Computed values

W3NbS4Te4 (space group Pm)
functional: r²SCAN+D3(BJ)
mean distance from the Nb site to its 2 nearest neighbours: 2.411 Å

In4PN3 (space group P-43m)
functional: DFT-PBE
density: 6.007 g/cm³
mean distance to the nearest neighbour: 2.262 Å
lattice constant a: 5.279 Å
mean distance from the N site to its 4 nearest neighbours: 2.234 Å

CoAgAl2 (space group P4/mmm)
functional: DFT-PBEsol
energy of formation: -0.4 eV/atom

HfZr2Zn (space group Fm-3m)
functional: DFT-PBE
density: 8.666 g/cm³
mean distance to the nearest neighbour: 2.982 Å
lattice constant a: 6.888 Å
mean distance from the Zn site to its 8 nearest neighbours: 2.982 Å

MgZn3SnO6 (space group R3m), -1% uniaxial strain along [1-100]
functional: DFT-PBE
energy relative to the unstrained cell: 0.485 meV/atom
uniaxial stress, positive in tension: -1.193 GPa

ZrNb3Si4 (space group Pm)
functional: DFT (LDA)
energy of formation: -0.7 eV/atom

NaAsF6 (sodium hexafluoroarsenate) (space group Fm-3m)
functional: DFT-PBE
volume: 17 Å³/atom

CuAlGeSe4 (space group I-4)
functional: vdW-DF-C09
hole mass (harmonic mean over directions): 0.290 m_e

Cs2NaBiBr6 (space group Fm-3m)
functional: DFT-r2SCAN
hole mass (harmonic mean over directions): 1.994 m_e

ordered Sn0.75Si0.25O2 (space group Cmmm), at 10 GPa
functional: DFT-PBE
mean electron mass: 0.23 m_e

Ba3ZrHf2O9 (space group P-3m1)
functional: DFT-r2SCAN
energy of formation: -3.6 eV/atom

Re2MoO9 (space group P4/mmm), +1.2% biaxial strain in the (001) plane
functional: DFT-PBE
remark: doubtful
density of states within about 0.4 eV of the Fermi level: 0.180 states/eV per atom
energy relative to the unstrained cell: 7.068 meV/atom

CoNiSbI (space group P3m1)
functional: rSCAN
theoretical band gap: 0.0 eV

Ti2NbMoS8 (space group C2/m), under biaxial strain of +1% in the (100) plane, other dimensions fixed
functional: DFT-PBEsol
theoretical band gap: 0.0 eV

Sr2GdReO6 (space group Fm-3m)
functional: PBE+U
theoretical gap between filled and empty bands at the mesh's k-points, which can be wider than the band gap (0 if under 0.1 eV): 0.00 eV

TmNiSb (space group F-43m)
functional: PET-OMat-S (machine-learned potential)
volume: 21 Å³/atom
measured: volume = 20.26 Å³/atom (diffraction)

CaGaSiH (space group P3m1)
functional: DFT-PBE
remark: doubtful; without LO-TO splitting
top optical phonon: 1138 cm-1

PbTiO2S (space group P4/mmm), at 2.5 GPa
functional: DFT-PBE
volume: 15 Å³/atom

LiGaSSe (space group P3m1)
functional: vdW-DF-cx
remark: doubtful: it includes the strain energy of another functional's geometry
energy of formation: -0.7 eV/atom

Ga3AsSb2 (space group Imm2), +0.8% biaxial strain in the (001) plane
functional: DFT-PBEsol
volume: 27 Å³/atom

body-centered tetragonal zinc oxide, under biaxial strain of +1% in the (001) plane, other dimensions fixed
functional: HSE06@PBE
theoretical smallest direct gap: 2.417 eV
measured: unstrained ZnO (P63mc): band gap = 3.2 eV (bulk)

MoTaAs3 (space group C2/m)
functional: PW91
density of states within about 0.2 eV of the Fermi level: 0.427 states/eV per atom

PtPdGe2 (space group P21/m), +3% [010] uniaxial strain
functional: DFT-PBEsol
lattice constant a: 5.661 Å
lattice constant b: 3.754 Å
lattice constant c: 6.066 Å
density: 11.51 g/cm³
mean distance to the nearest neighbour: 2.484 Å
shortest distance from Pd to its first shell of neighbours: 2.478 Å

ordered PbZr0.5Ti0.5O3 (space group Fm-3m)
functional: DFT-PBEsol
remark: doubtful
mean electron mass: 0.71 m_e

NbMo3Se8 (space group Pmm2), -2.25% (001) biaxial strain
functional: PBE+D3(BJ)
theoretical band gap: 0.0 eV

rock salt gallium arsenide (space group Fm-3m)
functional: DFT (LDA)
bulk modulus: 87 GPa
measured: GaAs (F-43m): bulk modulus = 75.4 GPa (single crystal, 298 K, from single-crystal elastic constants)

Ca3Cu8 (space group Im-3m)
functional: DFT-r2SCAN
theoretical band gap: 0.0 eV

TaCoCu (space group Imma)
functional: DFT-r2SCAN
density: 13.08 g/cm³
mean distance to the nearest neighbour: 2.509 Å
lattice constant a: 4.712 Å
lattice constant b: 4.855 Å
lattice constant c: 6.738 Å
mean distance from the Ta site to its 16 nearest neighbours: 2.832 Å

TlI (thallium iodide), two-dimensional crystal, biaxial in-plane strain ε = +3%
functional: rev-vdW-DF2
remark: without LO-TO splitting
top optical phonon: 91 cm-1

ordered Al0.5In0.5GaO3 (space group P-3m1), under biaxial strain of +1.5% in the (10-10) plane, other dimensions fixed
functional: DFT-PBEsol
mean electron mass: 0.21 m_e

ordered Na1.5Li0.5EuSi4 (space group Ima2)
functional: PBE+U
energy of formation: -0.2 eV/atom

ordered W0.75Mo0.25Se2 (space group P-6m2)
functional: rev-vdW-DF2
lattice constant a: 3.302 Å
lattice constant c: 26.15 Å
density: 8.600 g/cm³
mean distance to the nearest neighbour: 2.544 Å
shortest distance from W to its first shell of neighbours: 2.546 Å
longest distance from W to its first shell of neighbours: 2.546 Å